Tl2O (R-3m): theory against experiment

Formation energy. Calculations give -0.665 eV/atom with DFT (LDA), -0.496 eV/atom with hybrid DFT (HSE06), -0.513 eV/atom with PBE0, -0.565 eV/atom with MACE-MPA-0 (a learned potential that was trained on PBE), at its own relaxed structure and not DFT's, -0.566 eV/atom with PBE+D3(BJ), -0.676 eV/atom with rVV10, -0.664 eV/atom with DFT (r2SCAN), -0.549 eV/atom with revPBE+D3, -0.618 eV/atom with BEEF-vdW, with its ensemble's spread, -0.564 eV/atom with DFT (PBE), -0.407 eV/atom with HSE06, corrected for spin-orbit coupling, -0.56 eV/atom with DFT (PBEsol), -0.602 eV/atom with r²SCAN+rVV10, corrected for spin-orbit coupling and -0.706 eV/atom with r²SCAN+D4. Experiment gives -44 kcal/mol, or -0.636 eV/atom (formation enthalpy, 298 K) and -175 kJ/mol, or -0.605 eV/atom (formation enthalpy, 298 K).

Cohesive energy. Calculations give 2.96 eV/atom with RPA, on the r²SCAN+rVV10 structure, 3 eV/atom with DFT (r2SCAN) and 3.2 eV/atom with r²SCAN+rVV10. Experiment gives 2.69 eV per atom (heats of formation).

Lattice constant c. Calculations give 39.59 Å with PBE0, 38.36 Å with r²SCAN+D3(BJ), 37.83 Å with DFT (PBEsol), 38.85 Å with SCAN, 39.64 Å with r²SCAN0, 39.97 Å with DFT (PBE), 37.49 Å with PBE+D3(BJ), 37.69 Å with revPBE+D3, 37.47 Å with HSE06+D3, 38.15 Å with optB86b-vdW, 39.44 Å with DFT (r2SCAN), 39.62 Å with hybrid DFT (HSE06), 37.12 Å with DFT (LDA) and 38.55 Å with optB88-vdW. Experiment gives 37.84 Å (anti-CdI2 polytype, rhombohedral) and 37.67 Å (trigonal).

Density. Calculations give 9.79 g/cm³ with r²SCANh, 10.09 g/cm³ with vdW-DF3-opt2, 10.2 g/cm³ with PBE+D3(BJ), 10.86 g/cm³ with HSE06+D3, 10.4 g/cm³ with r²SCAN+rVV10, 9.94 g/cm³ with rev-vdW-DF2, 10.13 g/cm³ with optB86b-vdW, 10.46 g/cm³ with DFT (PBEsol), 10.27 g/cm³ with r²SCAN+D3(BJ) and 9.83 g/cm³ with DFT (r2SCAN). Measurements give 10.36 g/cm³ (rhombohedral) and 10.45 g/cm³.

Volume. Calculations give 22.49 Å³/atom with vdW-DF-cx, 25.23 Å³/atom with DFT (PBE), 23.11 Å³/atom with SevenNet-l3i5+D3(BJ) (machine-learned potential), 24.5 Å³/atom with MACE-MPA-0+D3(BJ) (machine-learned potential), 24.09 Å³/atom with hybrid DFT (HSE06), 23.75 Å³/atom with PET-OMATPES (a learned potential that was trained on r²SCAN), at its own relaxed structure and not DFT's, 22.52 Å³/atom with revTPSS, 26.42 Å³/atom with BEEF-vdW, 24.05 Å³/atom with PBE0, 23.82 Å³/atom with DFT (r2SCAN), 22.39 Å³/atom with HSEsol, 21.54 Å³/atom with DFT (LDA), 23.08 Å³/atom with r²SCAN+D4 and 22.39 Å³/atom with DFT (PBEsol). In the lab it is 22.51 Å³/atom (diffraction).

Lattice constant a. Calculations give 3.553 Å with PBE0, 3.532 Å with AM05, 3.663 Å with LAK, 3.476 Å with HSEsol, 3.555 Å with hybrid DFT (HSE06), 3.589 Å with optB88-vdW, 3.513 Å with r²SCAN0, 3.539 Å with DFT (r2SCAN), 3.528 Å with r²SCANh, 3.503 Å with r²SCAN+rVV10, 3.554 Å with vdW-DF3-opt2, 3.505 Å with DFT (PBEsol), 3.442 Å with DFT (LDA) and 3.622 Å with DFT (PBE). Measurements give 3.516 Å (anti-CdI2 polytype, rhombohedral).